{"formula": "Ga₄Al₄P₇As", "sg": "P3m1", "case": "-1% uniaxial strain along [0001]", "xc": "PBE+D3(BJ)", "hole effective mass mh* harmonically averaged over directions [m0]": 0.301}
{"formula": "CoNiSi₄", "sg": "P4/mmm", "case": "-2.4% biaxial strain in the (001) plane", "xc": "PBE", "DOS near EF (about ±0.2 eV) [states/eV per atom]": 0.178, "E_strain [meV per atom]": 10.53, "mean in-plane stress σ∥ (positive = tensile) [GPa]": -5.361}
{"formula": "VNbC2", "sg": "P-6m2", "case": "at 5 GPa", "xc": "PBE", "lattice parameter a [Å]": 2.943, "lattice constant c [Å]": 5.504, "density ρ [g/cm^3]": 6.753, "mean nearest-neighbour distance [Å]": 2.160, "shortest V–X distance (X in the first shell) [Å]": 2.133, "d_max from V to its first coordination shell [Å]": 2.133}
{"formula": "Ba₂OTe", "sg": "R3̄m", "xc": "PBE", "volume [Å^3/atom]": 31, "experiment": "Ba2OTe (P4/nmm): volume = 31.49 Å³/atom (200 K, diffraction)"}
{"formula": "MoReTe₄", "sg": "Cm", "xc": "r2SCAN", "remark": "doubtful: it includes the strain energy of another functional's geometry", "heat of formation [eV/atom]": -0.1}
{"formula": "dhcp Al", "sg": "P63/mmc", "xc": "PBEsol+D3(BJ)", "bulk modulus K [GPa]": 90, "experiment": "Al (Fm-3m): bulk modulus = 75 GPa (293 K)"}
{"formula": "SnPb₃Ge₄", "sg": "P3m1", "xc": "PBE", "density ρ [g/cm^3]": 6.593, "mean nearest-neighbour distance [Å]": 2.720, "lattice parameter a [Å]": 4.500, "lattice constant c [Å]": 29.61, "average Pb-site bond length (4 nearest neighbors) [Å]": 2.784}
{"formula": "Sr₂VMnO₆", "sg": "P4/mmm", "xc": "PBEsol", "density ρ [g/cm^3]": 5.677, "mean nearest-neighbour distance [Å]": 2.043, "lattice parameter a [Å]": 3.829, "lattice constant c [Å]": 7.526, "average V-site bond length (6 nearest neighbors) [Å]": 1.898}
{"formula": "WTe2", "sg": "Pmn21", "case": "-1.2% biaxial strain in the (001) plane", "xc": "MS2", "DOS near EF (about ±0.4 eV) [states/eV per atom]": 0.232}
{"formula": "TiNiCo₂Si₂", "sg": "P2₁/c", "case": "+2.4% shear strain between [100] and [010]", "xc": "PET-OMat-S (machine-learned potential)", "E_strain [meV per atom]": 1.915, "tangential stress [GPa]": 2.115}
{"formula": "PbGe7", "sg": "P3m1", "case": "+2.4% uniaxial strain along [1-100]", "xc": "PBE", "volume [Å^3/atom]": 26}
{"formula": "InAu3O2", "sg": "Pmma", "xc": "r2SCAN", "lattice parameter a [Å]": 7.633, "unit cell dimension b [Å]": 6.121, "lattice constant c [Å]": 4.959, "density ρ [g/cm^3]": 10.57, "mean nearest-neighbour distance [Å]": 2.094, "shortest In–X distance (X in the first shell) [Å]": 2.381}
{"formula": "cubic SrRuO₃", "xc": "PBEsol", "remark": "not the ground state; doubtful: it includes the strain energy of another functional's geometry", "total-energy difference E − E_C2/m [meV per atom]": 6.05}
{"formula": "beta-Li₃VO₄", "case": "at 12 GPa", "xc": "HSE06", "calculated band gap [eV]": 4.5, "experiment": "Li3VO4 (Pmn21) at ambient pressure: optical gap = 3.87 eV (single crystal, UV-visible transmission edge)"}
{"formula": "gamma TiAl", "case": "at 6 GPa", "xc": "CHGNet 0.3.0 (machine-learned potential)", "volume [Å^3/atom]": 16}
{"formula": "SrBiCuO₃", "sg": "Cmcm", "xc": "SevenNet-l3i5 (machine-learned potential)", "wavenumber of the lowest-lying optical phonon at the Brillouin zone centre (negative if imaginary) [cm-1]": -235.1}
{"formula": "KMnSb", "sg": "P4/nmm", "xc": "PBEsol", "lattice parameter a [Å]": 4.495, "lattice constant c [Å]": 8.194, "density ρ [g/cm^3]": 4.329, "mean nearest-neighbour distance [Å]": 2.956, "experiment": "a = 4.629, c = 8.121 Å (diffraction)"}
{"formula": "MoFe", "sg": "Cmmm", "xc": "PET-OMat-S (machine-learned potential)", "volume [Å^3/atom]": 14}
{"formula": "YGa₂N₃", "sg": "Immm", "xc": "PBE", "heat of formation [eV/atom]": -0.7}
{"formula": "CsCdP₃O₆", "sg": "R3", "xc": "PBEsol", "heat of formation [eV/atom]": -1.8}
{"formula": "VTe", "sg": "Cmcm", "xc": "rVV10", "net spin moment [μB/atom]": 0.0}
{"formula": "InLiZnS₂", "sg": "I4̄m2", "xc": "PET-OMat-S (machine-learned potential)", "heat of formation [eV/atom]": -0.7}
{"formula": "PbCdTe2", "sg": "P3m1", "xc": "HSE03", "calculated Eg (direct) [eV]": 1.758}
{"formula": "HfNbO4", "sg": "R-3m", "case": "+3.6% uniaxial strain along [0001]", "xc": "r2SCAN", "volume [Å^3/atom]": 11}